Computed values

[GGA-PBE] Heusler TiFe2Sn (Fm-3m), -1% biaxial strain in the (001) plane: strain energy per atom = 3.303 meV per atom, average in-plane stress (tensile positive) = -3.776 GPa
[GGA-PBEsol] CaHf2W2S6 (P4/mmm), at 15 GPa: volume change = -11.20 %
[GGA-PBE] 3R-cuprous aluminate: average volume per atom = 10.3 Å³ per atom [experiment: volume 10.04 Å³/atom (diffraction)]
[GGA-PBE] Fe3Co2 (I4/mmm): D(E) averaged from about 0.2 eV below to about 0.2 eV above EF = 0.635 states/eV per atom, degree of spin polarisation around EF = -54.67 %, largest local magnetic moment (spin contribution) = 2.756 μB
[PBE0] caesium hexafluorotitanate (Cs2TiF6) (P-3m1), +0.75% biaxial strain in the (0001) plane: calculated E_gap = 7.95 eV
[GGA-PBE] ScTaPd2Si2 (R3m): ΔHf = -0.58 eV/atom
[r²SCANh] CdBe4SSe4 (Imm2): calculated minimum direct band gap = 3.412 eV
[LDA] TlAl2P3 (I-4m2): elastic stiffness coefficient c13 = 60.39 GPa, elastic stiffness coefficient c33 = 109.8 GPa, elastic stiffness coefficient c44 = 52.24 GPa, Poisson's ratio (Voigt–Reuss–Hill average) = 0.281, polycrystalline P-wave velocity = 5.468 km/s, polycrystalline transverse sound velocity = 3.018 km/s
[SevenNet-0 (machine-learned potential)] W2SO9 (Cmmm) (remark: without LO-TO splitting): top zone-centre optical mode = 947 cm^-1
[GGA-PBE] Ti2TaC2N (I4mm) (remark: doubtful: it includes the strain energy of another functional's geometry): ΔHf = -1.09 eV/atom
[PET-OMat-S (machine-learned potential)] Nb4AlC3 (P63/mmc), +1.5% uniaxial strain along [1-100], other dimensions held: strain energy per atom = 3.493 meV per atom, uniaxial stress (+ tensile, − compressive) = 5.586 GPa
[LDA] InBN2 (C2/m) (remark: doubtful: the gap is so narrow that the bands may be inverted): average electron effective mass = 0.24 m0
[PET-OMat-S (machine-learned potential)] InGa2As2Sb (Imm2), +2% biaxial strain in the (001) plane: average volume per atom = 28.2 Å³ per atom
[PET-MAD-S 1.6 (machine-learned potential)] YTe (P63/mmc): ΔHf = -1.55 eV/atom
[LDA] CaCdF4 (P4/mmm), -0.8% biaxial strain in the (100) plane: average volume per atom = 12.7 Å³ per atom
[GGA-PBE] orthorhombic tridymite (silicon dioxide) (C2221): longest Si bond length in the first coordination shell = 1.627 angstrom
[HSE] Sb3AsSe3 (R3m), +2.4% uniaxial strain along [1-100], other dimensions held: calculated minimum direct band gap = 1.792 eV
[GGA-PBE] MgZnSe2 (P-4m2), +1% biaxial strain in the (100) plane, other dimensions held: average electron effective mass = 0.14 m0
[PET-OMat-S (machine-learned potential)] CaTiCd4Sb4 (P2/m), +2.4% uniaxial strain along [010]: average volume per atom = 27.6 Å³ per atom
[GGA-PBEsol] silicon carbide (SiC) (P-6m2), -2% uniaxial strain along [1-100]: average electron effective mass = 0.40 m0 [experiment: unstrained SiC (α, wurtzite, P63mc): electron mass 0.6 m_e]
[r²SCAN] NbWAs2P2 (Cm), -3% uniaxial strain along [001]: average volume per atom = 16.4 Å³ per atom
[LDA] Sn3Ge2Si (P3m1): Hill-averaged shear modulus GH = 39.04 GPa, aggregate Young's modulus Y (VRH) = 95.76 GPa, elastic stiffness coefficient c11 = 116.0 GPa, elastic stiffness coefficient c12 = 32.55 GPa, elastic stiffness coefficient c13 = 26.52 GPa, elastic stiffness coefficient c33 = 122.0 GPa
[MACE-MPA-0 (machine-learned potential)] Li6CS (P-6m2): average volume per atom = 12.1 Å³ per atom
[GGA-PBEsol] AlGa4As5 (I-4): lowest ω_opt(Γ) (< 0 if imaginary) = 86.81 cm^-1